DFT results

PBE run on La3AlB (Pm-3m, No. 221), at the lattice parameters of La3AlC finished: B0 = 54 GPa
SevenNet-l3i5 (machine-learned potential) run on CoPtNi2Si4 (Pm, No. 6) finished: atomic volume = 12.8 Å3/atom
PBEsol run on ordered AlP0.5Sb0.5 (R3m, No. 160), shear strain of +1.2% between the [1-100] and [11-20] directions finished: lowest zone-centre optic mode frequency (negative when imaginary) = 70.21 cm-1
MACE-MPA-0 (machine-learned potential) run on Ag2TaNbO6 (R3, No. 146) finished: lowest zone-centre optic mode frequency (negative when imaginary) = 60.54 cm-1
PBEsol run on Co3Cu2 (C2/m, No. 12), +1.6% biaxial strain parallel to (100), zero out-of-plane strain finished: mean nearest-neighbour (NN) spacing = 2.457 Å, shortest Co nearest-neighbour distance = 2.421 Å, distance from Co to its farthest first-shell neighbor = 2.630 Å
PBEsol+D3(BJ) run on InGaSeTe (Cm, No. 8) (remark: doubtful: the gap is so narrow that the bands may be crossed or inverted) finished: computed bandgap = 0.11 eV
PW91 run on Tl3Al (P-6m2), at 2 GPa (remark: doubtful) finished: density of states N(E) averaged over approximately EF ± 0.2 eV = 0.333 states/eV per atom
PBE run on TiNb7 (P2/m, No. 10) finished: density of states N(E) averaged over approximately EF ± 0.2 eV = 1.538 states/eV per atom
PET-MAD-S 1.6 (machine-learned potential) run on Pb4S2SeTe (P2/m, No. 10), (001)-plane biaxial strain: -1% finished: strain energy = 1.150 meV per atom, avg. in-plane stress (+ = tension) = -0.616 GPa
r²SCAN run on ZnIn2Te4 (I-4) finished: atomic volume = 34.3 Å3/atom
GW (G₀W₀@PBE) run on GaAl2N3 (P3m1, No. 156) finished: computed bandgap = 4.23 eV; vs measured: GaAl2N3 (alloy, P63mc): band gap 4.87 eV (film, optical transmittance and reflectance)
PBE run on LaYTa2O8 (P2) finished: atomic volume = 13.4 Å3/atom
LDA+U run on sodium lanthanum titanate (P4/mmm, No. 123) finished: computed Eg (direct) = 2.522 eV
revPBE run on CaF2-type platinum dialuminide finished: heat of formation = -0.86 eV atom⁻¹; vs measured: formation enthalpy -252 kJ/mol (quoted from the de Boer and Pretorius compilations)
SevenNet-l3i5 (machine-learned potential) run on CdHgSeTe (P3m1, No. 156), (0001)-plane biaxial strain: -2% finished: atomic volume = 32.8 Å3/atom
PBE run on YScAl2N4 (R-3m) (remark: doubtful: the gap is so narrow that the bands may be inverted) finished: hole effective mass mh* harmonically averaged over directions = 0.408 m0